{"compound": "monoclinic ordered SnSi0.5Ge1.5N4", "space_group": "Pm, #6", "method": "DFT-PBE", "remark": "doubtful: it includes the strain energy of another functional's geometry", "enthalpy of mixing ΔH_mix from the P-6 end members Sn3Ge3N8 and Si3Ge3N8 [meV/atom]": 50.67}
{"compound": "2H-GaCuO2", "space_group": "P63/mmc, #194", "method": "HSE06+D3(BJ)", "theoretical min. direct gap [eV]": 3.534, "measured": "GaCuO2 (Pna21): band gap = 1.47 eV (powder, diffuse reflectance absorption edge)"}
{"compound": "rhombohedral ordered In0.5Ga0.5P0.5Sb0.5", "space_group": "R3m, #160", "system": "(11-20) face, film thickness 6.4 Å", "method": "DFT-PBE", "γ_surf [J/m2]": 0.33}
{"compound": "orthorhombic Rh2CoCu3Ni2", "space_group": "Fmm2, #42", "method": "DFT-PBE", "heat of formation [eV/atom]": 0.09}
{"compound": "trigonal CaAl2Si2", "space_group": "P-3m1, #164", "system": "point defect Al_Ca (q = 0), 30-atom supercell at +1% equibiaxial strain parallel to (0001), pure elements as reservoirs", "method": "DFT-PBEsol", "remark": "doubtful: it includes the strain energy of another functional's geometry", "energy of formation [eV]": 2.94}
{"compound": "sinoite (disilicon dinitride oxide)", "system": "(010) face, film thickness 11.1 Å", "method": "DFT-PBE", "ionization energy [eV]": 6.59}
{"compound": "anatase hafnium oxide", "method": "DFT-PBE", "mean atomic volume [Å3/atom]": 14.4, "measured": "HfO2 (P21/c): volume = 11.53 Å³/atom (diffraction)"}
{"compound": "Cu3Se2", "space_group": "P-421m", "system": "P substituting for Se, 12.5% P", "method": "DFT-PBEsol", "remark": "doubtful: the average over energy may be far from the value at the Fermi level itself, and can even change the other way", "average DOS within approximately ±0.4 eV of the Fermi level [states/eV per atom]": 0.533}
{"compound": "MnP-type platinum silicide", "system": "point defect Ge_Si, with 25% germanium", "method": "DFT-PBEsol", "average DOS within approximately ±0.4 eV of the Fermi level [states/eV per atom]": 0.250}
{"compound": "trigonal NbAlMo", "space_group": "P3m1, #156", "system": "(11-20) face, film thickness 6.8 Å", "method": "DFT-PBEsol", "nearest-neighbor distance averaged over all atoms [angstrom]": 2.646, "slab thickness d between the centres of the outermost atoms [angstrom]": 4.470, "separation of the closest pair of atoms [angstrom]": 2.585}
{"compound": "gallium selenide", "system": "two-dimensional crystal", "method": "HSE03", "theoretical E_gap [eV]": 2.48}
{"compound": "trigonal Ge2Sb2Se5", "space_group": "P-3m1, #164", "system": "two-dimensional crystal, 1-layer", "method": "HSE06@PBE", "theoretical min. direct gap [eV]": 0.916}
{"compound": "tetragonal SrAgSF", "space_group": "P4/nmm, #129", "system": "(100) face, film thickness 4.0 Å", "method": "HSE06@PBE", "electron affinity χ [eV]": 3.11}
{"compound": "beta-lithium phosphate", "system": "point defect Si_P, 1 in every 4 substituted", "method": "DFT-PBE", "M_tot per cell [μ_B]": 1, "largest atomic spin magnetic moment [μ_B]": 0.186}
{"compound": "Al3GaP4", "space_group": "P-43m", "system": "neutral P vacancy, 32-atom cell, from the pure elements", "method": "DFT-PBE", "energy of formation [eV]": 4.07}
{"compound": "ZrGa2-type TiAl2", "system": "(010) face, film thickness 12.0 Å", "method": "DFT (LDA)", "average DOS within approximately ±0.2 eV of the Fermi level [states/eV per atom]": 0.458}
{"compound": "L12 scandium trialuminide", "space_group": "Pm-3m, #221", "system": "(111) face, film thickness 9.4 Å", "method": "DFT (r2SCAN)", "remark": "doubtful: it includes the strain energy of another functional's geometry", "γ_surf [J/m2]": 1.35}
{"compound": "NaCl-type yttrium antimonide", "method": "MACE-MPA-0 (machine-learned potential)", "bulk modulus B_0 [GPa]": 58, "measured": "bulk modulus = 66 GPa (NaCl type)"}
{"compound": "trigonal TiVMo6N8", "space_group": "P-3m1, #164", "method": "WC", "theoretical E_gap [eV]": 0.00}
{"compound": "trigonal ordered Mg0.5Zn0.5Te", "space_group": "P3m1, #156", "system": "(11-20) face, film thickness 13.4 Å", "method": "DFT-PBE", "nearest-neighbor distance averaged over all atoms [angstrom]": 2.686, "slab thickness d between the centres of the outermost atoms [angstrom]": 11.85, "separation of the closest pair of atoms [angstrom]": 2.602}
{"compound": "ordered Hf0.5Zr0.5S1.25Se0.75", "system": "two-dimensional crystal", "method": "DFT (r2SCAN)", "electron affinity χ [eV]": 5.24}
{"compound": "CoO", "system": "(001) film, about 12 Å thick, with Mn for the outermost Co", "method": "rVV10+U", "E_vac − E_F [eV]": 3.56}
{"compound": "monoclinic Sn3Ge3SeS2Te3", "space_group": "Cm, #8", "system": "(010) face, film thickness 18.6 Å", "method": "revPBE", "electron affinity χ [eV]": 3.76}
{"compound": "bcc iron", "space_group": "Im-3m, #229", "method": "DFT (LDA)", "total magnetic moment per atom [μB/atom]": 2.18, "measured": "saturation moment per atom = 2.22 μB (magnetization)"}
{"compound": "CdCl2-type manganese(II) chloride", "system": "two-dimensional crystal, 3 ML", "method": "DFT (LDA)", "remark": "not the ground state", "largest atomic spin magnetic moment [μ_B]": 4.301}
{"compound": "orthorhombic Cd2MnS3", "space_group": "Imm2, #44", "system": "(010) face, film thickness 18.1 Å", "method": "PBE+U", "largest atomic spin magnetic moment [μ_B]": 4.236}
{"compound": "NbS2", "space_group": "P63/mmc", "method": "LDA+SOC", "average DOS within approximately ±0.2 eV of the Fermi level [states/eV per atom]": 0.851}
{"compound": "cubic ordered Hf0.75Ti0.25N", "space_group": "Pm-3m, #221", "system": "point defect V_Ti (q = 0), 32-atom supercell, elemental reference states", "method": "SCAN", "remark": "doubtful", "energy of formation [eV]": 1.66}
{"compound": "L10 CoPt", "space_group": "P4/mmm, #123", "system": "(110) face, film thickness 9.5 Å", "method": "DFT-PBE", "total magnetic moment per atom [μB/atom]": 1.18}
{"compound": "Ca2PI", "space_group": "R-3m", "system": "(11-20) surface, 8.6 Å film", "method": "DFT (r2SCAN)", "electron affinity χ [eV]": 2.05}
{"compound": "monoclinic Mn3Cu2AuSn2", "space_group": "Pm, #6", "method": "DFT (r2SCAN)", "total magnetic moment per atom [μB/atom]": 1.41}
{"compound": "SC16 gallium arsenide", "space_group": "Pa-3, #205", "method": "DFT (LDA)", "cell parameter a [angstrom]": 6.890}